{"formula": "orthorhombic BaSi₂", "sg": "Pnma, #62", "xc": "GW (G0W0@r2SCAN)", "calculated minimum direct band gap [eV]": 1.576, "experiment": "BaSi2 (Pnma): smallest direct gap = 1.39 eV (film, 500 nm, 295 K, direct absorption edge from photocurrent spectrum)"}
{"formula": "Ba3SiSe", "sg": "Imma", "xc": "DFT-HSE06", "calculated minimum direct band gap [eV]": 0.673}
{"formula": "Ge₄SSe₃", "sg": "Pm, #6", "case": "uniaxially strained by +2% along [010], zero transverse strain", "xc": "GW (G0W0@PBE)", "calculated minimum direct band gap [eV]": 1.519}
{"formula": "MgBeZn4Se6", "sg": "P3m1", "xc": "DFT-r2SCAN", "calculated minimum direct band gap [eV]": 2.199}
{"formula": "Lu₂S₂Te", "sg": "P3̄m1, #164", "xc": "DFT-HSE06", "calculated minimum direct band gap [eV]": 3.112}
{"formula": "CdClI", "sg": "P2₁/m, #11", "xc": "HSE12", "calculated minimum direct band gap [eV]": 3.868}
{"formula": "C₁₀H₆B₂F₄N₄", "sg": "C2/m, #12", "case": "at a pressure of 6 GPa", "xc": "GW (G0W0@r2SCAN)", "calculated minimum direct band gap [eV]": 6.235}
{"formula": "C₅H₅BO₄", "sg": "P2₁/c, #14", "case": "ε_biax = +2.4% in the (001) plane", "xc": "r2SCAN+D3(BJ)", "calculated minimum direct band gap [eV]": 2.785}
{"formula": "AlGeTaO₆", "sg": "P4₂nm, #102", "xc": "DFT-HSE06", "calculated minimum direct band gap [eV]": 3.714}
{"formula": "C2As2F12N2Te4", "sg": "P21/c", "xc": "rev-vdW-DF2", "calculated minimum direct band gap [eV]": 1.564}
{"formula": "MgSnZn₂O₄", "sg": "Imm2, #44", "xc": "HSE06+D3(BJ)", "calculated minimum direct band gap [eV]": 2.721}
{"formula": "Pb₂HfTiO₆", "sg": "Fm3̄m, #225", "xc": "HISS", "calculated minimum direct band gap [eV]": 4.158, "directionally averaged hole effective mass (harmonic mean) [m_e]": 0.452}
{"formula": "V2CoIrSi2", "sg": "P-4m2", "case": "+2% uniaxial strain along [110], other dimensions held", "xc": "DFT-HSE06", "calculated minimum direct band gap [eV]": 1.289, "strain energy [meV atom⁻¹]": 5.474, "uniaxial stress σ (positive in tension) [GPa]": 6.214}
{"formula": "In2Te3", "sg": "I41md", "xc": "DFT-PBEsol", "calculated minimum direct band gap [eV]": 1.226, "experiment": "In2Te3 (F-43m): smallest direct gap = 1.14 eV (298 K)"}
{"formula": "Y₆ScAlN₈", "sg": "P2/m, #10", "xc": "DFT-HSE06", "calculated minimum direct band gap [eV]": 1.187, "median ħω of optical transitions [eV]": 6.826}
{"formula": "MnNF", "sg": "Pmn21", "case": "at 4 GPa", "xc": "DFT-HSE06", "calculated minimum direct band gap [eV]": 1.316, "highest spin magnetic moment among all atomic sites [Bohr magnetons]": 2.812}
{"formula": "PbHfS₃", "sg": "R3c, #161", "xc": "DFT-HSE06", "calculated minimum direct band gap [eV]": 2.109, "directionally averaged hole effective mass (harmonic mean) [m_e]": 0.649}
{"formula": "SrYAuS₃", "sg": "Cmcm, #63", "xc": "DFT-r2SCAN", "calculated minimum direct band gap [eV]": 2.036}
{"formula": "PbCd4S3Se2", "sg": "C2/m", "xc": "DFT (LDA)", "calculated minimum direct band gap [eV]": 0.917}
{"formula": "C₁₀H₆O₆", "sg": "C2/c, #15", "xc": "DD-PBE0", "calculated minimum direct band gap [eV]": 4.603}
{"formula": "K₂Rb₂TeSe", "sg": "Imma, #74", "xc": "DFT-PBEsol", "calculated minimum direct band gap [eV]": 1.989}
{"formula": "Ge3SeTe2", "sg": "P3m1", "xc": "rev-vdW-DF2", "calculated minimum direct band gap [eV]": 0.638}
{"formula": "CaSiF₆", "sg": "R3̄, #148", "case": "uniaxial strain ε = +1% along [0001]", "xc": "PBE0", "calculated minimum direct band gap [eV]": 10.53, "median ħω of optical transitions [eV]": 20.22}
{"formula": "CdSnO3", "sg": "Pnma", "xc": "DFT-HSE06", "calculated minimum direct band gap [eV]": 2.528, "experiment": "optical gap = 3.0 eV (at an unstated temperature)"}